DFT results

Calculations on monoclinic ordered Sn0.125Si0.375Ge0.5 (Cc, no. 9) with r²SCAN yield a theoretical density of 4.465 g/cm3, an average nearest-neighbour interatomic distance of 2.420 Å, an a of 8.003 Å, a lattice parameter b of 13.88 Å, a cell length c of 7.713 Å and a lattice parameter β (conventional cell) of 121.1 deg.
Calculations on magnesia (MgO) with PBEsol yield a theoretical density of 3.588 g/cm3, an average nearest-neighbour interatomic distance of 2.105 Å, an a of 4.210 Å and a minimum pair distance r_min around Mg sites of 2.105 Å. In experiments on it, the density is 3.58 g/cm³ (periclase, 298 K) and a = 4.21 Å (powder, X-ray diffraction).
Calculations on rhombohedral Hf2ZrGe2O10 (R3m, no. 160) with r²SCAN yield a theoretical density of 8.276 g/cm3, an average nearest-neighbour interatomic distance of 2.085 Å, an a of 3.509 Å, a cell length c of 42.53 Å and a mean distance between the germanium site and the 8 closest atoms of 2.088 Å.
With PBE, we obtain for NaLaAl2Ge2 (Pmm2) a theoretical density of 4.184 g/cm3, an average nearest-neighbour interatomic distance of 2.736 Å, an a of 4.298 Å, a lattice parameter b of 4.513 Å, a cell length c of 7.388 Å and a mean distance between the sodium site and the 12 closest atoms of 3.348 Å.
Calculations on ZrGe (Fm-3m) with PBEsol yield a theoretical density of 6.875 g/cm3, an average nearest-neighbour interatomic distance of 2.705 Å, an a of 5.410 Å and a mean distance between the zirconium site and the 6 closest atoms of 2.705 Å.
With PBE, we obtain for rhombohedral ordered Sn0.5Si0.5O2 (R-3m, no. 166) a theoretical density of 2.558 g/cm3, an average nearest-neighbour interatomic distance of 1.696 Å, an a of 5.786 Å, a cell length c of 28.33 Å and a mean distance between the tin site and the 4 closest atoms of 1.922 Å.
With rev-vdW-DF2, we obtain for gamma-germanium monotelluride (Pnma, no. 62) a theoretical density of 6.192 g/cm3, an average nearest-neighbour interatomic distance of 2.913 Å, an a of 11.96 Å, a lattice parameter b of 4.222 Å, a cell length c of 4.253 Å and a minimum pair distance r_min around Ge sites of 2.913 Å. In the lab, GeTe (R3m) shows a density of 6.14 g/cm³.
Calculations on orthorhombic ordered Na2S0.5Se0.5 (Amm2, no. 38) with PBE yield a theoretical density of 2.534 g/cm3, an average nearest-neighbour interatomic distance of 2.888 Å, an a of 6.750 Å, a lattice parameter b of 4.804 Å, a cell length c of 8.204 Å and a first-shell ⟨d⟩ at the Na site of 3.009 Å.
With r²SCAN, we obtain for ThCr2Si2-type SrPd2Sb2 (I4/mmm) a theoretical density of 7.587 g/cm3, an average nearest-neighbour interatomic distance of 2.850 Å, an a of 4.649 Å, a cell length c of 11.02 Å and a mean distance between the antimony site and the 5 closest atoms of 2.712 Å. In the lab, it shows a = 4.588, c = 10.737 Å (high-temperature form, ThCr2Si2 type).
Calculations on GeSSe (P3m1) with PBE+D3(BJ) yield a theoretical density of 4.902 g/cm3, an average nearest-neighbour interatomic distance of 2.493 Å, an a of 3.499 Å, a cell length c of 11.74 Å and a mean distance between the germanium site and the 6 closest atoms of 2.494 Å. As measured, GeSSe (β) has a density of 3.6 g/cm³ (after shock compression).
With PBE, we obtain for gray As (R-3m) a theoretical density of 5.503 g/cm3, an average nearest-neighbour interatomic distance of 2.556 Å, an a of 3.818 Å, a cell length c of 10.75 Å and a mean distance between the arsenic site and the 3 closest atoms of 2.556 Å. In experiments on it, the density is 5.72 g/cm³ (grey metallic (rhombohedral)) and a = 3.76, c = 10.55 Å (α (A7), hexagonal axes).
With PBE, we obtain for zinc telluride (ZnTe) (-1.2% biaxial strain in the (001) plane) a theoretical density of 5.492 g/cm3, an average nearest-neighbour interatomic distance of 2.666 Å, a minimum distance from Zn to its nearest neighbors of 2.666 Å, a d_max from Zn to its first coordination shell of 2.666 Å and an ε_zz (z normal to the (001) plane) of 1.276 %. Measurements on unstrained ZnTe (cubic, F-43m) find a density of 5.72 g/cm³ (298 K).
Calculations on tetragonal CaCdSn6S8 (P-42m, no. 111) with r²SCAN yield a theoretical density of 3.582 g/cm3, an average nearest-neighbour interatomic distance of 2.714 Å, an a of 6.396 Å, a cell length c of 12.71 Å and a mean distance between the tin site and the 4 closest atoms of 2.799 Å.
With PBEsol, we obtain for cubic PbTiO3 (Pm-3m) (remark: doubtful) a theoretical density of 8.373 g/cm3. As measured, PbTiO3 (tetragonal, P4mm) has a density of 7.95 g/cm³ (single crystal, 293 K).
Calculations on ω-tantalum metal (P6/mmm, no. 191) with PBE yield a theoretical density of 16.12 g/cm3, an average nearest-neighbour interatomic distance of 2.730 Å, an a of 4.863 Å, a cell length c of 2.730 Å and a first-shell ⟨d⟩ at the Ta site of 3.004 Å. Experiment gives Ta (Im-3m) a density of 16600 kg/m³ (at STP).
Calculations on trigonal ordered HgSe0.5Te0.5 (P3m1, no. 156) with PBE yield a theoretical density of 7.465 g/cm3, an average nearest-neighbour interatomic distance of 2.759 Å, an a of 4.568 Å, a cell length c of 7.481 Å and a mean distance between the mercury site and the 4 closest atoms of 2.801 Å.